First-principles data

We ran DFT-PBE on quadruple perovskite Mn₄Cu₃CaO₁₂ (Im3̄) and found that its atomic volume is 9.5 Å3/atom. As measured, Mn4Cu3CaO12 (Im-3) has a volume of 9.49 Å³/atom (diffraction).

We ran G0W0@r2SCAN on Si₉Sb (R3m) (start: r²SCAN) and found that its smallest direct energy gap from single-shot GW with r²SCAN orbitals and eigenvalues is 1.98 eV and its Eg,dir − Eg (G0W0 on r2SCAN) is 0.87 eV.

We ran DFT (r2SCAN) on GdNi3 (R-3m) and found that its E_form is -0.32 eV/atom.

When double perovskite IrCaBa₂O₆ is calculated with DFT-PBE, the modulus of rigidity (G) is 56.9 GPa and the elastic modulus (E) is 146 GPa.

We ran r2SCAN+rVV10 on Al₂CuAgTe₄ (I4̄) and found that its E_form is -0.39 eV/atom.

We ran DFT-PBEsol on Bi2TeO6 (P21/c) and found that its ρ_calc is 8.94 g/cm³.

When NaTcO₅P (Pna2₁) is calculated with DFT (r2SCAN), the ρ_calc is 3.91 g/cm³, the E_compound − E_competing phases is 50 meV/atom and the E_coh is 5.21 eV/atom.

We ran DFT (r2SCAN) on Os₂Sr₂O₇ (Imm2) and found that its E_form is -1.99 eV/atom.

When Zr2CrH6 (I4/mmm) is calculated with DFT (r2SCAN), the net magnetization is 0.37 μB per atom.

When CoCuF₆ (P3̄1c) is calculated with r2SCAN+U, the net magnetization is 0.25 μB per atom.

When PdGd₂O₄ (I4/mmm) is calculated with DFT (r2SCAN), the ρ_calc is 8.62 g/cm³, the E_compound − E_competing phases is 83 meV/atom, the E_coh is 6.12 eV/atom and the DOS at EF is 0.25 per eV per atom.

When Ca2Mn5In3 (I4/mmm) is calculated with DFT (r2SCAN), the ρ_calc is 5.23 g/cm³, the E_coh is 2.94 eV/atom and the DOS at EF is 0.391 per eV per atom.

We ran hybrid DFT (HSE06) on Be₂CaAsP (P3̄m1) and found that its calculated smallest direct gap is 2.04 eV.

When Hf2Os2CuAl2 (I4mm) is calculated with DFT (r2SCAN), the atomic volume is 15.8 Å3/atom.

When ZnNa₂F₆ (Fm3̄m) is calculated with DFT (r2SCAN), the net magnetization is 0.00 μB per atom.

We ran DFT (r2SCAN) on Be₇NiB₂ (I4/mmm) and found that its atomic volume is 8.1 Å3/atom.